Q: What does DFT (r2SCAN) give for wurtzite MgTe?
A: The electron effective mass m* is 0.19 m_e.

Q: What does DFT (r2SCAN) give for MoWTe4 (P21/m) (-0.8% biaxial strain in the (001) plane)?
A: The calculated electronic band gap is 0.00 eV.

Task: estimate the DFT (r2SCAN) result for In2Ga3P5 (R3m) (remark: doubtful: it includes the strain energy of another functional's geometry).
Answer: formation enthalpy -0.42 eV/atom

Task: estimate the DFT-PBEsol result for NiCoMo2 (Pmmm).
Answer: formation enthalpy -0.01 eV/atom

Task: estimate the MACE-MPA-0 (machine-learned potential) result for CoMn (R-3m) (+2% uniaxial strain along [11-20], other dimensions held).
Answer: strain energy 3.705 meV/atom and tension-positive uniaxial stress 5.202 GPa

Task: estimate the DFT-PBE result for ZnMnO2 (P1).
Answer: maximum site-projected spin moment 3.775 Bohr magnetons

Q: What does PBE+D3 give for MgGeSn2N4 (C2) (+4.5% shear strain between [001] and [010]) (remark: doubtful: the cell isn't fully relaxed)?
A: The direction-averaged hole mass m_h (harmonic mean) is 0.815 m_e, the strain energy is 3.405 meV/atom and the shear stress τ is 1.588 GPa.

Task: estimate the DFT (r2SCAN) result for InAgK2F6 (Fm-3m) (remark: doubtful).
Answer: direction-averaged hole mass m_h (harmonic mean) 2.042 m_e

Q: What does PET-OMat-S (machine-learned potential) give for PbSi7C8 (R3m)?
A: The atomic volume is 11.4 Å³ per atom.

Task: estimate the PET-OMat-S (machine-learned potential) result for face-centered cubic Pb.
Answer: atomic volume 32.5 Å³ per atom
Measurements on it find a volume of 30.33 Å³/atom (diffraction).

Task: estimate the revPBE result for NaBi (P4/mmm) (at 1.5 GPa) (remark: without LO-TO splitting).
Answer: highest-frequency Γ mode without LO–TO splitting 164 cm-1

Task: estimate the r2SCAN0 result for AlScBN3 (P3m1) (on the lattice of GaAlBN3).
Answer: calculated electronic band gap 5.18 eV

Task: estimate the PBE+D3(BJ) result for SnSi4C5 (P3m1).
Answer: formation enthalpy 0.04 eV/atom

Q: What does DFT (r2SCAN) give for TaCu2KSe4 (Ama2) (-1% biaxial strain in the (010) plane)?
A: The largest K–ligand distance in the first coordination shell is 3.872 angstrom and the lattice strain Δd/d_0 of the (010) planes is 0.816 %.

Q: What does PET-OMat-S+D3(BJ) (machine-learned potential) give for W4S3Se5 (Cm) (-1.5% uniaxial strain along [010])?
A: The strain energy is 2.678 meV/atom and the tension-positive uniaxial stress is -3.054 GPa.

Task: estimate the DFT-PBEsol result for Sn2La2O7 (Fd-3m).
Answer: lattice parameter along the a axis 10.70 angstrom, theoretical density 6.803 g/cm³, mean nearest-neighbor separation 2.149 angstrom, smallest first-neighbour distance of lanthanum 2.316 angstrom and largest La–ligand distance in the first coordination shell 2.608 angstrom
As measured, it has a = 10.703 Å (pyrochlore, neutron powder diffraction).